IrRh2Pt12 (I4/m) (at 20 GPa) was studied in vdW-DF3-opt2, where its atomic volume equals 14 Å3/atom. W3MoSe4Te4 (Pm) (-1.5% isotropic strain within the (001) plane) was studied in r²SCAN+D3(BJ), where its atomic volume equals 24 Å3/atom. Y3GaO6 (Cmc21) was studied in PBEsol, where its atomic volume equals 13 Å3/atom. PdPtFe6 (P-6m2) was studied in r²SCAN, where its atomic volume equals 13 Å3/atom. Within PET-MAD-S 1.6 (machine-learned potential), HfZrAg (I4mm) is found to have an atomic volume of 21 Å3/atom. Within PET-OMat-S (machine-learned potential), CrTa4NbSi6 (P2/m) is found to have an atomic volume of 17 Å3/atom. ScAgCu4 (F-43m) was studied in PBEsol, where its atomic volume equals 14 Å3/atom. Within MACE-MPA-0 (machine-learned potential), K5PtAgO2 (P4/mmm) is found to have an atomic volume of 30 Å3/atom. Within HSE06, Sr2SnS3 (C2/m) is found to have an atomic volume of 27 Å3/atom. Within PBEsol, Cu3Ga (Fm-3m) is found to have an atomic volume of 12 Å3/atom. Sr2CaNbO6 (C2/m) was studied in MACE-MPA-0 (machine-learned potential), where its atomic volume equals 15 Å3/atom. Within LDA, ScSi2 (Cmcm) is found to have an atomic volume of 16 Å3/atom. Measurements on ScSi2 (P6/mmm) find a volume of 15.02 Å³/atom (diffraction). Pd3CuO (Pm-3m) was studied in LDA, where its atomic volume equals 13 Å3/atom. Cr3Hf4 (I4/mmm) was studied in r²SCAN, where its atomic volume equals 18 Å3/atom. Within rVV10, NbMo3SSe7 (P3m1) (+0.8% isotropic strain within the (0001) plane) is found to have an atomic volume of 22 Å3/atom. A15 Cr3Pt (Pm-3n) (+1.5% biaxial strain in the (111) plane) was studied in PBEsol, where its atomic volume equals 12 Å3/atom. Measurements on unstrained Cr3Pt (Pm-3n) find a volume of 13.03 Å³/atom (diffraction). Within r²SCAN, Ti3Pd2PtGe2Si (Amm2) is found to have an atomic volume of 15 Å3/atom. Within PBEsol, BeHgZn2Se4 (R3m) is found to have an atomic volume of 22 Å3/atom. Within PBEsol, Ti2NbTe4 (C2/m) (+1.5% biaxial strain in the (001) plane) is found to have an atomic volume of 23 Å3/atom. Within r²SCAN, V3Fe2 (C2/m) is found to have an atomic volume of 12 Å3/atom. hexagonal ZrO (+0.5% isotropic strain within the (0001) plane) was studied in PET-MAD-S 1.6 (machine-learned potential), where its atomic volume equals 13 Å3/atom. In the lab, unstrained ZrO (Fm-3m) shows a volume of 12.33 Å³/atom (diffraction). Within PBEsol, wurtzite-stannite Cu2CdGeS4 (uniaxially strained by -0.8% along [001]) is found to have an atomic volume of 19 Å3/atom. In experiments on unstrained Cu2CdGeS4 (Pmn21), the volume is 19.85 Å³/atom (diffraction). Within PBEsol, Pb2Nd2ZnW2O12 (R-3) is found to have an atomic volume of 13 Å3/atom. Fe3Si2 (R-3m) (-1.5% isotropic strain within the (0001) plane) was studied in OFR2, where its atomic volume equals 12 Å3/atom. TiCo7 (P-6m2) (-0.75% isotropic strain within the (0001) plane) was studied in PBEsol (remark: doubtful), where its atomic volume equals 11 Å3/atom. Within PBEsol, PtAgF4 (C2/m) is found to have an atomic volume of 15 Å3/atom. Sr2MnReO6 (Fm-3m) (P = 16 GPa) was studied in MACE-MPA-0 (machine-learned potential), where its atomic volume equals 12 Å3/atom. Within MS1, Fe5Si (P4/mmm) is found to have an atomic volume of 11 Å3/atom. Within PBEsol, Mn6Co7 (R-3m) (P = 4 GPa) (remark: doubtful: the cells may be in different spin or electronic states, so their differences needn't come from the stated change) is found to have an atomic volume of 11 Å3/atom. CaO4 (P2/m) was studied in LDA, where its atomic volume equals 12 Å3/atom. Within vdW-DF-cx, La3RuSi (Pm-3m) is found to have an atomic volume of 31 Å3/atom. Within PBEsol, Fe4Pt5Ni (P4/mmm) (P = 6 GPa) is found to have an atomic volume of 13 Å3/atom.